tantalum niobium silicide Ta2NbSi6 (C222, no. 21) / r2SCAN meta-GGA / volume 14.5 Å³/atom
Cd2SrBaAs4O14 (P1, no. 1) / DFT-LDA / hole mass (harmonic mean over directions) 2.318 m_e
rock-salt PbTe (001) surface (Fm-3m, no. 225), 6.6-Å-thick slab / RPBE (remark: doubtful: it includes the strain energy of another functional's geometry) / surface energy 0.04 J/m2
gamma-InSe, freestanding sheet, 1 monolayer / r2SCAN+D3(BJ) / electron affinity 4.25 eV; vs experiment: InSe (layered, R3m): electron affinity 4.45 eV (few layers)
zirconium niobium carbide Zr3NbC4 (R-3m, no. 166), (11-20) face, 6.6-Å-thick slab / DFT-LDA (remark: doubtful: it includes the strain energy of another functional's geometry) / surface energy 3.57 J/m2
Fe2CoNi (Pmmm), (110) surface, 6.2 Å film / PET-OMat-S (machine-learned potential) / surface energy 2.13 J/m2
cadmium tin sulfide CdSn5S6 (Pm, no. 6), neutral cadmium antisite on the tin site (CdSn) (site 3 of 5), 24 atoms per supercell / DFT-LDA / calculated widest gap near the Fermi level 0.612 eV / calculated gap between filled and empty levels 0.612 eV
C15 Cr2Nb / r2SCAN meta-GGA (remark: doubtful) / density of states within about 0.4 eV of the Fermi level 0.924 states/eV per atom
Na4Cl3F (Pm-3m, no. 221) / MACE-MPA-0 (machine-learned potential) / volume 21.4 Å³/atom
Sn2S3Se (Pm, no. 6), freestanding sheet, 3-layer / HSE06 hybrid DFT (remark: doubtful) / electron affinity 5.15 eV
Ni2GeSi (Pmc2_1, no. 26) / optB88-vdW (remark: doubtful: it includes the strain energy of another functional's geometry) / formation energy -0.32 eV/atom
ruthenium nickel silicide RuNiSi4 (P4/mmm, no. 123), ruthenium-site gold (AuRu), 1-in-4 replacement / DFT (PBEsol) / lattice constant a 3.899 Å / lattice constant c 5.593 Å / mean distance from the doped site to its 8 nearest neighbours 2.536 Å / change in volume per atom 2.053 %
GeP (C2/m, no. 12), freestanding sheet, 2-layer / optB86b-vdW / ionization energy 5.06 eV
Zn3CdS3Te (Cm, no. 8) / HSE06@PBE / calculated band gap 1.01 eV
indium gallium oxide InGa3O6 (R3, no. 146) / DFT-LDA / formation energy -2.15 eV/atom
GeBiSbTe4 (R3m, no. 160) / rev-vdW-DF2 / volume 31.8 Å³/atom